Compound	Symmetry	System	Functional	Calculated smallest direct gap [eV]	measured
CdGa₂GeN₄	I-4, no. 82	-0.75% biaxial strain in the (001) plane	DFT (PBEsol)	0.928	-
YBi₂O₄Cl	P4/mmm, no. 123	+0.75% biaxial strain in the (110) plane	DFT (PBEsol)	1.549	-
SbAlO₃	P4mm, no. 99	at 2 GPa	rSCAN	2.321	-
RbZnScN₂	P-4m2, no. 115	-	DFT (PBE)	1.860	-
W₃MoSe₄Te₄	Pmm2, no. 25	-3% uniaxial strain along [001]	HSE06 hybrid DFT	1.349	-
Ba2TiSnO6	P4/mmm	+4.5% biaxial strain in the (001) plane, other dimensions held	PBEsol+U	0.977	-
Sc₅Al₃N₈	Pm, no. 6	-2.4% biaxial strain in the (001) plane	vdW-DF-C09	0.291	-
GeSi₂	P3m1, no. 156	-	r2SCAN meta-GGA	1.442	-
sodium metathioborate (NaBS₂)	R3m, no. 160	-	vdW-DF	0.452	-
ZrNF	F-43m	-	HSE06 hybrid DFT	5.257	-
K₂CaH₂I₂	P4/mmm, no. 123	-	DFT-LDA	3.180	-
GeSi₅N₈	Pm, no. 6	-3% biaxial strain in the (001) plane	GFN1-xTB (tight binding)	4.153	-
rhombohedral dibismuth triselenide	-	-	GW (G₀W₀@PBEsol)	0.406	band gap = 0.27 eV (tetradymite, 298 K)
Ba₄Nb₂O₉	P-3m1, no. 164	-	HSE06@PBE	4.874	-
Sn4S5Se3	P3m1	+2% biaxial strain in the (0001) plane	PBE+D3(BJ)	0.750	unstrained SnS1.25Se0.75 (alloy, P-3m1): optical gap = 1.71 eV (300 K, piezoreflectance)
BaPbSn₂O₆	Amm2, no. 38	+1% biaxial strain in the (001) plane	DFT (PBE)	1.532	-
ZrTi₃O₈	P3m1, no. 156	-	DFT (PBE)	3.418	-
Sr₂Ge₂As₃Cl₃	Cm, no. 8	on the lattice of Sr2Sn2As3Cl3	HSE06 hybrid DFT	0.608	-
PbGa₂O₄	Cc, no. 9	-0.75% biaxial strain in the (001) plane	PBE0@PBE	5.591	-
BeZnS2	P3m1	-	GW (G₀W₀@PBE)	4.609	-
dimagnesium plumbide (Mg₂Pb)	Fm-3m, no. 225	-	r2SCAN meta-GGA	0.659	-
Al₃B₄N₇	Cm, no. 8	at 2 GPa	r2SCAN+rVV10	3.782	-
Na₄SSe	P4/mmm, no. 123	+2% biaxial strain in the (001) plane	r2SCAN+D3(BJ)	2.806	-
LaYSc₂O₆	P-3m1, no. 164	-	r2SCAN meta-GGA	3.730	-
ScInN₂	C2/m, no. 12	+4.5% biaxial strain in the (001) plane	r2SCAN meta-GGA	1.260	-
Al₃B₅N₈	Pmm2, no. 25	-	DFT-LDA	2.897	-
PbTiO3	Amm2	-	GW (G₀W₀@PBE)	4.173	-
RbCaBr2I	Pmma	on the lattice of CsCaBr2I	HSE06@PBE	4.386	-
In₂GaAlN₄	Pm, no. 6	-	GW (G₀W₀@PBE)	1.356	-
Sc3InN4	Cmmm	-2% uniaxial strain along [001]	HSEsol	1.733	-
InY₂AlN₄	P-4m2, no. 115	+1% uniaxial strain along [100]	HSE06@PBE	1.805	-
Zn₄HfGeSi₂N₈	P1, no. 1	-	HSE06@PBE	4.094	-